DFT results

SrBi2O4 in C2/m, As substituting for O (site 3 of 4), 1 in 16 by DFT (PBEsol) => total spin moment ms of the cell 1 μB, max. atomic spin moment ms 0.803 μB
Al₂As₂GaInSb₂ in Cm by DFT (PBEsol) => atomic volume 27.1 A^3/atom
Sc₄Ru₂GaSn intermetallic in R3̄m, neutral Sc vacancy (next to 1 Ga, 4 Ru, 6 Sc and 3 Sn), 32-atom supercell by DFT (PBEsol) => electronic density of states near the Fermi level (within about 0.4 eV) 0.541 states/eV per atom
BaPd₂Al₅ intermetallic in Immm, neutral Pd vacancy, 32-atom cell, chemical potentials of the pure elements by r2SCAN+SOC (remark: doubtful: it includes the strain energy of another functional's geometry) => formation energy 2.85 eV
TbHg in Pm-3m, (110) surface, 5.2 Å film by DFT (PBEsol) => magnetization M 2.94 μB per atom
platinum aluminum silicide PtAl₄Si in R3̄m, neutral Al on the Si site, 24-atom cell, chemical potentials of the pure elements by HSE06 hybrid DFT (remark: doubtful: it includes the strain energy of another functional's geometry) => formation energy 0.34 eV
powellite (calcium molybdate), (101) slab, 9.5 Å thick by HSE06 hybrid DFT => ionisation energy 7.24 eV
magnesium germanium phosphide in I4̄2d, Ta-for-Mg substitution, with 10% tantalum by r2SCAN+D3(BJ) => total spin moment ms of the cell 1 μB, max. atomic spin moment ms 0.433 μB
rutile titanium dioxide by vdW-DF-cx => atomic volume 10.4 A^3/atom; vs observed: volume = 10.41 Å³/atom (diffraction)
Mg₂AuAg intermetallic in Fm3̄m, (110) slab, 13.9 Å thick by SevenNet-l3i5 (machine-learned potential) => surface energy 0.66 J/m2
CrCo₅Ga₄ intermetallic in P4/mmm by DFT (PBEsol) => electronic density of states near the Fermi level (within about 0.2 eV) 0.621 states/eV per atom, spin polarization around the Fermi energy 51.56 %, max. atomic spin moment ms 1.427 μB
BaRuIrGe2 in I-4m2, neutral Ge vacancy, 25-atom cell, from the pure elements by MACE-MPA-0 (machine-learned potential) => formation energy 3.02 eV
calcium platinum phosphide CaPtP in P6̄m2, (112̄0) slab, 4.0 Å thick by HISS => electronic density of states near the Fermi level (within about 0.2 eV) 0.348 states/eV per atom
niobium tungsten carbide NbW₂C₃ in P6̄m2, N-for-C substitution (next to 6 W), 1 of 12 replaced by optB88-vdW => electronic density of states near the Fermi level (within about 0.4 eV) 0.314 states/eV per atom
S₃Sc₄Se in Cmmm, Br-for-S substitution (site 1 of 2), 1 of 12 replaced by r2SCAN meta-GGA => energy of substitution 2.96 eV
As₂Fe₂PSb in C2/m by MS0 => enthalpy of mixing ΔH_mix from the P2/m end members FeAsP and FeAsSb -11.54 meV/atom
Ti5Nb3CN7 in Cm, Bi substituting for Ti (site 3 of 4), 1 in 10 by optB88-vdW (remark: doubtful: it includes the strain energy of another functional's geometry) => energy of substitution 9.05 eV
Ca2AgGaSe4 in I-42m by DFT-LDA => ΔEf -1.04 eV atom⁻¹
K₂SSb₂Te₃ in P1 by PET-OMat-S (machine-learned potential) => θD from elastic constants 117.2 K
Mn₂FeCo intermetallic in I4̄m2, (100) slab, 5.2 Å thick by DFT (PBEsol) (remark: doubtful) => mean nearest-neighbor separation 2.387 Å, slab thickness d between the centres of the outermost atoms 3.770 Å, separation of the closest pair of atoms 2.365 Å
AlAsIn₃P₃ in Pmm2, Te-for-As substitution, 1 of 4 replaced by r2SCAN meta-GGA => cell length a 4.135 Å, cell parameter along the b axis 8.400 Å, lattice parameter c 5.844 Å, average distance from the impurity site to the 4 nearest atoms 2.868 Å, relative change in volume per atom 1.866 %
antifluorite magnesium germanide in Fm3̄m, Rh-for-Mg substitution, with 6.25% rhodium by GAM (remark: doubtful) => total spin moment ms of the cell 0.181 μB, max. atomic spin moment ms 0.061 μB
Ir₂Zn₂Ga intermetallic in P4/mbm, Sn-for-Zn substitution, 1 of 12 replaced by r2SCAN meta-GGA => electronic density of states near the Fermi level (within about 0.4 eV) 0.291 states/eV per atom
(100) inverse perovskite Ba₃GeO surface in Pnma, 3.8 Å thick by r2SCAN+rVV10 => ionisation energy 2.19 eV
(100) AgPSe surface in Pnma, 6.1 Å thick by HISS+SOC (remark: doubtful) => calculated min. direct gap 0.393 eV
zirconium titanium vanadium silicide ZrTi₂VSi₈ in Amm2, neutral Si vacancy (next to 4 Si, 2 Ti and 2 V), 36-atom cell, chemical potentials of the pure elements by r2SCAN+rVV10+SOC (remark: doubtful: it includes the strain energy of another functional's geometry) => formation energy 0.74 eV
CsVS2O8 in P-3, neutral Cs interstitial, 36-atom cell by HSE06 hybrid DFT (remark: doubtful) => calculated width of the largest electronic gap close to EF 2.520 eV
Ni₂AgCuIn₂ intermetallic in P3m1 by MACE-MPA-0 (machine-learned potential) => incompressibility 111 GPa
B₃N₆NaPb₄ in Im3̄m by PET-OMAD-S (machine-learned potential) => shear modulus (VRH average) 50.34 GPa, Hill Young's modulus EH 123.9 GPa, stiffness matrix element C11 168.7 GPa, stiffness matrix element C12 30.52 GPa, stiffness matrix element C44 40.66 GPa, highest Γ-point phonon frequency of the simulation cell 1636 cm^-1
Ti₂Rh intermetallic in I4/mmm, Ca-for-Rh substitution, with 20% calcium by DFT-LDA => electronic density of states near the Fermi level (within about 0.4 eV) 0.979 states/eV per atom
PtSSe in P-3m1, sheet, 1 layer by r2SCAN+rVV10 (remark: doubtful) => CBM depth below vacuum 4.16 eV
Bi₅S₄SbTe₅ in Cm by HISS+SOC => calculated min. direct gap 0.453 eV